With DFT-PBEsol, we obtain for a neutral Cl vacancy in RbMgIrCl6 (P312) (27-atom cell, from the pure elements) a defect formation enthalpy ΔHf of 3.01 eV.
With DFT-PBEsol, we obtain for the PtCuAl4 (100) surface (C2/m) (20.2 Å film) a work function Φ of 4.23 eV.
Calculations on Zr2PtPdGa2 (P-6m2) with MACE-MPA-0 (machine-learned potential) (remark: without LO-TO splitting) yield a highest-frequency Γ mode without LO–TO splitting of 214 1/cm.
Calculations on Ba4O3 (P-43m) with N12 yield a mean atomic volume of 31.1 Å^3/atom.
Calculations on the (100) surface of Ba2YO3F (P4/nmm) (8.7 Å film) with DFT-r2SCAN yield a VBM depth below vacuum of 3.87 eV.
With DFT-r2SCAN, we obtain for a neutral Co-on-In antisite in ScCoCuIn (F-43m) (32-atom cell) an average outward movement of the atoms coordinating the defect site of -0.126 Å and a maximum atomic displacement in the host lattice of 0.158 Å.
Calculations on the K2MgGeSe4 (100) surface (I-42m) (11.9 Å film) with DFT-r2SCAN yield a surface energy per unit area of 0.26 J/m2.
With revTPSS, we obtain for BaMg2Bi2 (I4/mmm) (remark: doubtful: it includes the strain energy of another functional's geometry) a formation enthalpy of -0.64 eV atom⁻¹.
Calculations on W incorporated on the Zr sublattice (14-fold site) in Zr5Si3 (Fmmm) (1 in 20) with DFT-HSE06 yield a ΔE_sub of 0.40 eV.
With DFT-r2SCAN, we obtain for ZrHg (P4/mmm) a mean atomic volume of 21.2 Å^3/atom. In experiments on it, the volume is 20.65 Å³/atom (diffraction).
Calculations on the MoRh3Zn2 (110) surface (P4/mmm) (8.0 Å film) with optB88-vdW yield a computed VBM–CBM gap of 0.00 eV.
Calculations on the (010) surface of Nb2Te3 (P21/m) (7.2 Å film) with DFT-r2SCAN yield a density of electronic states g(E) within roughly 0.2 eV on either side of the Fermi level of 0.576 states/eV per atom.
With mBEEF, we obtain for Hg4Zn2Se3Te3 (Pm) a computed HOMO-LUMO energy gap ΔEHL of 0.000 eV.
With DFT-HSE06, we obtain for a neutral O interstitial defect in Mg5AgZn2 (Fmmm) (32-atom cell) a density of electronic states g(E) within roughly 0.4 eV on either side of the Fermi level of 0.264 states/eV per atom.
Calculations on Zn incorporated on the Ga sublattice (next to 1 In, 1 S and 2 Se) in a sheet of In3GaSe3S (1 in 4) with DFT-r2SCAN yield a net μ_spin per cell of 1 μ_B and a largest local magnetic moment (spin contribution) of 0.132 μ_B.
Calculations on Cl incorporated on the O sublattice (site 2 of 3) in K6Fe2O5 (Cm) (1 in 10) with r2SCAN0 yield a computed largest energy gap near the Fermi level of 2.918 eV, a computed HOMO-LUMO energy gap ΔEHL of 2.918 eV, a net μ_spin per cell of 1 μ_B and a largest local magnetic moment (spin contribution) of 3.499 μ_B.